Simulation summary

Within HSE03, NbO10V3 in P1, No. 1 is found to have a highest phonon frequency at q = 0 for the cell used in the calculation of 1124 cm-1 and an E_mix (ref. V2O5 and Nb2O5, both Cc) of 18.36 meV/atom.
AlBiF6 in R-3, No. 148 (at p = 12 GPa) was studied in vdW-DF3-opt2, where its calculated minimum vertical band gap equals 5.233 eV.
Cd4SSe3 in R3m, No. 160 (-1% isotropic strain within the (0001) plane) was studied in r²SCAN, where its energy difference ΔE with respect to the unstrained lattice equals 1.553 meV/atom and its average in-plane normal stress (+ tensile, − compressive) equals -0.893 GPa.
C3MoSi2 in P3m1, No. 156 was studied in vdW-DF, where its volume equals 12 Å³/atom.
AlCaGaLa in F-43m, No. 216 (lattice parameters set to CaMgLaGa values) was studied in GGA-PBEsol, where its resistivity ρ at 300 K equals 48 μΩ cm.
Within HSE, AlN2Sc in C2/m, No. 12 (+3% isotropic strain within the (100) plane) is found to have a calculated minimum vertical band gap of 2.491 eV.
Within GGA-PBEsol, BaSe3 in Cmcm, No. 63 is found to have an elastic-constant Debye temperature T_D of 138.8 K.
KNa2PS4 in I-42m, No. 121 (lattice parameters set to Na2TlPS4 values) was studied in r²SCAN, where its lowest optical-branch frequency at the BZ center (negative for an imaginary mode) equals 70.97 cm-1, its ε_∞ (isotropic average) equals 3.395, its n_avg (long-wavelength limit, mean over directions) equals 1.843 and its optical birefringence (extraordinary minus ordinary) equals -0.001.
Within HISS+SOC, Cu3S2TaTe2 in Cmm2, No. 35 (uniaxially strained by -3% along [010]) is found to have a calculated VBM–CBM gap of 2.0 eV.
Within GGA-PBEsol, TaV3CN in Imm2 (remark: without LO-TO splitting) is found to have a highest Γ-point phonon frequency of 758 cm-1.
Within r²SCAN, BrClNa2 in Cmmm, No. 65 is found to have a volume of 33 Å³/atom.
MnFe2In3 in P4/mmm was studied in PBEsol+DMFT, where its maximum dynamically screened moment of a d shell in the paramagnetic state equals 3.183 μB and its max. instantaneous d moment equals 3.401 μB.
TiNi2Si2 in I4/mmm was studied in r²SCAN+rVV10, where its calculated VBM–CBM gap equals 0.0 eV.
AuBO2 in I-42d, No. 122 was studied in PBEsol+D3(BJ), where its mean density of states in a window of roughly ±0.2 eV centred on E_F equals 0.428 states/eV per atom.
Nb3S3SeTe2 in Cm, No. 8 was studied in rVV10, where its formation energy equals -0.8 eV/atom.
Within HSE06+D3(BJ), AlSeF in C2/m is found to have a volume of 18 Å³/atom.
AgCsKSb in P21/m, No. 11 was studied in HSE, where its calculated minimum vertical band gap equals 1.721 eV.
C4SiTaTi2 in P3m1, No. 156 was studied in HSEsol, where its calculated VBM–CBM gap equals 0.0 eV.
Within PET-OMat-S (machine-learned potential), Sc2Se3 in P21/m, No. 11 is found to have a volume of 25 Å³/atom.
Within PET-MAD-S 1.6+D3(BJ) (machine-learned potential), LaFBr2 in P63/mmc is found to have a lowest optical-branch frequency at the BZ center (negative for an imaginary mode) of 19.32 cm-1.
Within HSE, BeSe in P42/mnm, No. 136 (remark: doubtful: it includes the strain energy of another functional's geometry) is found to have a formation energy of -0.9 eV/atom.
Au4Sn2Se3STe2 in P1 was studied in GGA-PBEsol, where its ρ equals 7.993 g/cc, its mean nearest-neighbour (NN) spacing equals 2.459 Å, its a-axis length equals 6.751 Å, its cell length b equals 7.121 Å, its lattice parameter c equals 7.462 Å and its mean Au-site bond distance (CN = 4) equals 2.740 Å.
Within HSE, Al3NiRu2 in P-3m1, No. 164 (at p = 2.5 GPa) (remark: without LO-TO splitting) is found to have a highest Γ-point phonon frequency of 369 cm-1.
Within GGA-PBEsol, AlSe6WY in P312, No. 149 is found to have a formation energy of -0.7 eV/atom.
Within r²SCAN, Ga6InN4Sb3 in Cm, No. 8 is found to have a volume of 18 Å³/atom.
Pt3Au2 in P-3m1 (+1% biaxial strain in the (11-20) plane) was studied in EAM (force field), where its energy difference ΔE with respect to the unstrained lattice equals 2.505 meV/atom and its average in-plane normal stress (+ tensile, − compressive) equals 2.375 GPa.
When GaP (P63mc) is measured, the band gap is 2.19 eV (nanostructure, film, 10 K, photoluminescence excitation). wurtzite GaP in P63mc, No. 186 was studied in HSE, where its calculated VBM–CBM gap equals 2.2 eV.
Within HSE, Sc4Au3In in R-3m (at 1.5 GPa) is found to have a calculated VBM–CBM gap of 0.0 eV.
Within MS-PBEl, AsLaNi in I41md, No. 109 is found to have a formation energy of -1.1 eV/atom.
Within HSE06+BSE, S2Sr in I4/mcm, No. 140 (at p = 3 GPa) is found to have a n(589 nm) with excitonic effects of 2.491.
Within GGA-PBEsol, LuZn in Pm-3m, No. 221 (lattice parameters set to ScZn values) is found to have a mean nearest-neighbour (NN) spacing of 2.861 Å and a mean Lu-site bond distance (CN = 8) of 2.861 Å.
NaAgIn2S4 in I-4 was studied in GGA-PBEsol (remark: doubtful), where its ε_∞ (isotropic average) equals 6.166 and its n_avg (long-wavelength limit, mean over directions) equals 2.483.